DFT results

## Hf₉Hg₂Os₇Sb₂ [#99]
r2SCAN+rVV10 results
theoretical band gap: 0.00 eV

## BCClSr [#64]
DFT-HSE06 results
theoretical band gap: 1.31 eV

## Cs₃P₄SnTa [#35]
DFT-r2SCAN results
theoretical band gap: 1.11 eV

## LiN₂Nb [#51]
DFT-r2SCAN results
theoretical band gap: 1.32 eV

## Br₃IZr₂ [#146]
DFT-HSE06 results
theoretical band gap: 0.78 eV

## MnSe [Cc]
DFT-HSE06 results
theoretical band gap: 2.72 eV
measured: MnSe (NaCl type, Fm-3m): band gap 2.5 eV

## Ba2NbSbO6 [R3]
DFT-HSE06 results
theoretical band gap: 3.27 eV

## B₄O₁₂Sc₃Y [#155]
DFT-r2SCAN results
theoretical band gap: 5.13 eV

## Na2SrO2 [Fdd2]
r2SCANh results
theoretical band gap: 3.48 eV

## CsCd2Zn2Sb3 [P63/mmc]
DFT-HSE06 results
theoretical band gap: 0.52 eV

## chalcopyrite copper aluminum disulfide
r2SCAN+rVV10 results
theoretical band gap: 2.23 eV
measured: band gap 3.5 eV (chalcopyrite)

## hauerite (manganese disulfide)
DFT-HSE06 results
theoretical band gap: 2.21 eV
measured: band gap 2.0 eV (approximate value quoted from Zhou et al.)

## CaIBr (calcium bromide iodide) [#148]
DFT-PBE results
theoretical band gap: 4.06 eV

## GdNiSi₂ [#63]
DFT-r2SCAN results
theoretical band gap: 0.00 eV

## Ni₃S₂Tl₂ [#186]
DFT-r2SCAN results
theoretical band gap: 0.00 eV

## NaNb₃O₆ [#12]
DFT-r2SCAN results
theoretical band gap: 0.32 eV

## Ba2RhH5 [I4mm]
G0W0 with spin-orbit coupling results
theoretical band gap: 0.88 eV

## PbAuI3 [C2/m]
DFT-HSE06 results
theoretical band gap: 2.49 eV

## CsMnTe₂ [#119]
r2SCAN+rVV10 results
theoretical band gap: 0.00 eV

## Ba2H3PO3(HPO3)2 [P1], no spin
DFT-r2SCAN results
theoretical band gap: 6.10 eV

## BeCO₃·H₂O [#7]
DFT-HSE06 results
theoretical band gap: 7.00 eV

## NaTlS [R-3m]
r2SCAN+rVV10 results
theoretical band gap: 1.73 eV

## Li₅Pd [#194]
DFT-PBE results
theoretical band gap: 0.00 eV

## rock-salt calcium telluride, start: HSE06
GW (G₀W₀@HSE06) results
theoretical band gap: 3.22 eV
measured: optical gap 4.1 eV